Computed values

Q: What does PBE+D3(BJ) give for a neutral Ga vacancy (site 1 of 3) in In5Ga3Se5S3 [P1] (32-atom cell)?
A: The average outward displacement of the defect's nearest neighbors is -0.577 Å and the maximum host-atom displacement Δr_max is 1.216 Å.

Task: estimate the DFT-PBE result for WN [P63mc].
Answer: volume per atom 11.8 A^3/atom
Measurements on WN (P-6m2) find a volume of 10.23 Å³/atom (diffraction).

Task: estimate the HSE03 result for a (112̄0)-oriented BeZn₃S₃Se surface [P3m1] (3.7 Å thick film).
Answer: conduction band minimum below the vacuum level 2.64 eV

Q: What does DFT-PBE give for In₄SbAs₃ [P4̄3m]?
A: The volume per atom is 31.3 A^3/atom.

Task: estimate the DFT-r2SCAN result for the Oᵢ[0] defect in TaNbCN [R3m] (28 atoms/cell).
Answer: density of states N(E) averaged over approximately EF ± 0.4 eV 0.283 states/eV per atom

Task: estimate the PET-MAD-S 1.6 (machine-learned potential) result for a (100)-oriented RhGe surface [Pnma] (11.3 Å thick film).
Answer: surface formation energy 2.03 J/m^2

Task: estimate the DFT-PBE result for a (010)-oriented HfZrTiN₃ surface [Imm2] (6.7 Å thick film).
Answer: density of states N(E) averaged over approximately EF ± 0.2 eV 0.338 states/eV per atom

Q: What does DFT-r2SCAN give for the V_{C}[0] defect (site 2 of 3) in ZrTa₄C₅ [R3̄m] (40-atom supercell, elemental reference states)?
A: The E_f is 1.38 eV.